Q: What does r2SCAN+rVV10 give for P1 Se1 Si1 (P2_1/c)?
A: The V/N is 23.5 Å^3/atom.

Q: What does r2SCAN+rVV10 give for tungsten tetraboride (WB4) (R-3m)?
A: The V/N is 8.2 Å^3/atom.
As measured, WB4 (P63/mmc) has a volume of 7.42 Å³/atom (diffraction).

Q: What does r2SCAN+rVV10 give for Ag1 Rb1 S3 U1 (Cmcm)?
A: The V/N is 25.7 Å^3/atom.
Experiment gives it a volume of 25.76 Å³/atom (153 K, diffraction).

Task: estimate the r2SCAN result for Cu2 Hf1 Mg1 O4 (Pnnm).
Answer: V/N 12.5 Å^3/atom

Q: What does r2SCAN give for YPd3Pt2 (P6/mmm)?
A: The V/N is 17.8 Å^3/atom.

Task: estimate the r2SCAN+U result for Cr2 Ni8 O11 (P-3).
Answer: V/N 9.3 Å^3/atom

Task: estimate the r2SCAN+U result for Al6 Be1 Co2 O12 (R-3m).
Answer: V/N 9.1 Å^3/atom

Q: What does r2SCAN give for BaHgSe2 (Pnma)?
A: The V/N is 32.2 Å^3/atom.
Experimentally, BaHgSe2 (Pmc21) has a volume of 30.76 Å³/atom (153 K, diffraction).

Task: estimate the r2SCAN result for NaVN2 (R3).
Answer: V/N 15.8 Å^3/atom

Task: estimate the r2SCAN result for Na1 Ni2 Pb1 Te2 (P6_3/mmc).
Answer: V/N 22.4 Å^3/atom

Task: estimate the r2SCAN+rVV10 result for PbSn3O8 (Cmmm).
Answer: V/N 12.4 Å^3/atom

Task: estimate the r2SCAN result for Al1 C3 Y3 (Pnma).
Answer: V/N 15.7 Å^3/atom

Q: What does PBE0 give for pyrochlore Y2Ge2O7 (Fd-3m)?
A: The V/N is 11.0 Å^3/atom.
In experiments on Y2Ge2O7 (P41212), the volume is 13.02 Å³/atom (diffraction).

Task: estimate the r2SCAN+rVV10 result for Cs1 Si4 Te4 Zr4 (Cmmm).
Answer: V/N 26.8 Å^3/atom

Task: estimate the r2SCAN result for Nb1 O10 V3 (P2_1).
Answer: V/N 15.5 Å^3/atom

Task: estimate the r2SCAN result for Fe1 Hg3 Mn3 Pd1 Rh4 (Pmm2).
Answer: V/N 16.3 Å^3/atom

Q: What does r2SCAN+rVV10 give for Cs1 Ga1 In5 Pt3 (Pmmn)?
A: The V/N is 24.9 Å^3/atom.

Q: What does HSE06 give for Ge1 O6 Ti2 (Pnnm)?
A: The V/N is 10.0 Å^3/atom.

Q: What does r2SCAN give for LiLu2CuSe4 (P21/c)?
A: The V/N is 22.9 Å^3/atom.

Q: What does r2SCAN+rVV10 give for thorium monosilicide (ThSi) (Fm-3m)?
A: The V/N is 27.5 Å^3/atom.
Measurements on ThSi (Pnma) find a volume of 24.08 Å³/atom (diffraction).

Task: estimate the r2SCAN result for Bi3 Mg10 O16 Y1 (P1).
Answer: V/N 12.0 Å^3/atom

Q: What does r2SCAN give for B4 Hf1 Nb1 (Cmcm)?
A: The V/N is 9.5 Å^3/atom.

Q: What does r2SCAN give for Rb4W4O13 (P4/mmm)?
A: The V/N is 13.7 Å^3/atom.

Q: What does r2SCAN+U give for yttrium nickelate (YNiO3) (P2_1/c)?
A: The V/N is 10.6 Å^3/atom.